crystal	space group	case	method	remark	result	experiment
InGa2P2As	P3m1	-	WC	doubtful: the gap is so narrow that the bands may be crossed or inverted	calculated smallest direct gap 0.131 eV	-
LaOs3Si2	P6/mmm	-	DFT (PBEsol)	-	lattice constant a 5.565 Å; lattice constant c 3.723 Å; density 12.74 g/cm³; mean distance to the nearest neighbour 2.584 Å	-
Zn4Co6O13	Fmm2	-	PBE+U	-	formation energy -1.33 eV/atom	-
Lu6AuCd	Pm-3	-	PET-MAD-S 1.6 (machine-learned potential)	-	volume 24.7 Å³/atom	-
Mo2ReS3Se3	-	2D sheet, biaxial strain ε_∥ = +2%	DFT (PBE)	-	mean distance to the nearest neighbour 2.450 Å; height between the outermost atoms 3.314 Å; shortest distance from Re to its first shell of neighbours 2.411 Å; longest distance from Re to its first shell of neighbours 2.545 Å	-
ordered W0.5Mo0.5Si2	P2	ε_biax = +1.6% in the (010) plane, all other strains zero	SevenNet-0 (machine-learned potential)	-	energy relative to the unstrained cell 9.451 meV/atom; mean in-plane stress, positive in tension 6.648 GPa	-
PbSi2C3	P6_3mc	-	DFT (PBEsol)	-	volume 12.7 Å³/atom	-
rock-salt SnSe	Fm-3m	-	DFT (PBE)	-	bulk modulus 49 GPa	SnSe (alpha-SnSe, GeS type, orthorhombic Pnma): bulk modulus 31.1 GPa (synchrotron powder XRD in DAC)